Calculated properties

beta-platinum(IV) oxide (Pnnm, No. 58), +2.4% biaxial strain in the (001) plane | DFT (r2SCAN) | energy relative to the unstrained cell 13.98 meV/atom | mean in-plane stress, positive in tension 8.673 GPa
PdNiGe (P63/mmc) | DFT-PBEsol | density 9.926 g/cm³ | mean distance to the nearest neighbour 2.485 Å | lattice constant a 4.187 Å | lattice constant c 5.239 Å | mean distance from the Pd site to its 11 nearest neighbours 2.635 Å; vs experiment: PdNiGe (PbFCl type, P4/nmm): density = 9.74 g/cm³ (X-ray density, X-ray diffraction)
CGT (R-3, No. 148) | r2SCANh | net magnetic moment 0.6 μB/atom; vs experiment: saturation moment per atom = 0.6 μB (layered van der Waals honeycomb, single crystal, 2 K, isothermal magnetization)
Cu2InGaS4 (I-4, No. 82), on the lattice of Cu2InGaSe4 | RPBE+D3 | calculated band gap 0.0 eV
GaSn (P63/mmc, No. 194) | DFT-PBE | density of states within about 0.2 eV of the Fermi level 0.440 states/eV per atom | mean Fermi velocity 10.75 10⁵ m/s
Cr3Co2Si (Fd-3m, No. 227) | DFT-PBE | net magnetic moment 0.6 μB/atom
Sr2RuNbO6 (P4/mmm, No. 123), -0.8% biaxial strain in the (110) plane | DFT-PBE | net magnetic moment 0.1 μB/atom
Sr2TiSnO6 (I4/m) | SevenNet-0 (machine-learned potential) | volume 13 Å³/atom
CuZn6O7 (Imm2, No. 44) | DFT (LDA) | largest spin moment on one atom 0.001 μB
H2ZrMoO6 (R-3, No. 148) | DFT-PBE | formation energy -1.8 eV/atom
HgZnS2 (P3m1, No. 156), +1.6% uniaxial strain along [0001], other dimensions held | DFT-PBE | mean distance to the nearest neighbour 2.436 Å | shortest distance from Zn to its first shell of neighbours 2.366 Å | longest distance from Zn to its first shell of neighbours 2.437 Å
NaLiMn2O4 (P2), -3% uniaxial strain along [001] | DFT-PBEsol | longest distance from O to its first shell of neighbours 2.363 Å | mean transverse strain 0.744 %